Computed values

cubic perovskite CsPbF3 by r²SCAN+D3(BJ) => volume 22.3 A^3/atom [measured: volume 21.77 Å³/atom (diffraction)]
BN (F-43m) by r2SCAN => volume 5.9 A^3/atom [measured: volume 5.91 Å³/atom (diffraction)]
hexagonal SnReS2Se2 (P-6m2) by PBE+D3(BJ) => volume 20.9 A^3/atom
hexagonal ordered W0.5Mo0.5S2 (P-6m2), -1.5% biaxial strain in the (0001) plane by LDA => volume 16.6 A^3/atom
monoclinic In3Ga2AlN6 (Cm), at 12 GPa by PBE => volume 12.7 A^3/atom
Ge5Si9 (R3m) by PBE => volume 21.5 A^3/atom
Ga3AlO6 (Cm), +3% uniaxial strain along [001] by GFN1-xTB (tight binding) => volume 11.3 A^3/atom
CdZn3S2Se2 (R3m), +2.4% biaxial strain in the (11-20) plane by r2SCAN => volume 23.2 A^3/atom
monoclinic ordered Si0.5Ge0.5 (Cm), -0.8% biaxial strain in the (010) plane by r2SCAN => volume 21.1 A^3/atom
hexagonal Mo3VTe8 (P-6m2) by rev-vdW-DF2 => volume 25.3 A^3/atom
tetragonal GeBi2S2Te2 (I-4m2) by PET-OMat-S (machine-learned potential) => volume 28.6 A^3/atom
Li2MoF6 (P42/mnm) by PBE => volume 11.7 A^3/atom [measured: volume 11.21 Å³/atom (diffraction)]
Mg5S3Se2 (I-4m2) by PET-OMAD-S (machine-learned potential) => volume 23.9 A^3/atom
monoclinic SnGeS2Se2 (Pm), +1.6% uniaxial strain along [001] by LDA => volume 21.6 A^3/atom
orthorhombic Zn4S2SeTe (Pmm2), -1% biaxial strain in the (010) plane by Stillinger-Weber (force field) => volume 22.6 A^3/atom
monoclinic Zr6Al2CO (C2/m) by LDA => volume 16.8 A^3/atom
orthorhombic ZrTe5 (Cmcm), +2% uniaxial strain along [100] by PBE+D3(BJ) => volume 32.5 A^3/atom
tetragonal ordered Hf0.5Ti0.5Se2 (P-4m2), at 2 GPa by PBEsol => volume 21.3 A^3/atom
hexagonal LiNbCl3 (P6_3/mmc) by PBEsol => volume 27.4 A^3/atom
B2 RuAl (Pm-3m) by PBEsol => volume 13.2 A^3/atom [measured: volume 13.39 Å³/atom (diffraction)]
TaSi2CGe2 (P3m1), at 12 GPa by SevenNet-0 (machine-learned potential) => volume 14.2 A^3/atom
Ruddlesden-Popper Sr3Fe2O6 (I4/mmm), +1.2% biaxial strain in the (110) plane by PBE => volume 14.2 A^3/atom
monoclinic ScLuF6 (P2/m) by PBE => volume 13.3 A^3/atom
monoclinic GaAlInP3 (Cm) by PBEsol => volume 21.9 A^3/atom
ZrNb2N3 (Immm), -1.2% biaxial strain in the (100) plane by PBE => volume 11.1 A^3/atom
orthorhombic ordered Ga0.25Al0.75Sb (Pmm2) by PET-OMAD-S (machine-learned potential) => volume 27.8 A^3/atom
CsCl-type PtMn by PBEsol (remark: not the ground state) => volume 14.5 A^3/atom [measured: PtMn (P4/mmm): volume 14.66 Å³/atom (diffraction)]
monoclinic Cd2Hg2STe3 (Pm), +1.2% biaxial strain in the (100) plane by PET-OMAD-S+D3(BJ) (machine-learned potential) => volume 30.9 A^3/atom
GeSiO4 (Fmmm), at 12 GPa by rigid-ion Morse (force field) => volume 17.8 A^3/atom
Ti2Mo3Ni (Cm), at 1.5 GPa by PBE => volume 15.2 A^3/atom
rock-salt GeSe (Fm-3m) by PBE => volume 22.6 A^3/atom [measured: GeSe (Pnma): volume 22.91 Å³/atom (diffraction)]
tetragonal Ba2ZrSnO6 (P4/mmm), P4/mmm order with 67% unlike pairs by PBE => volume 14.8 A^3/atom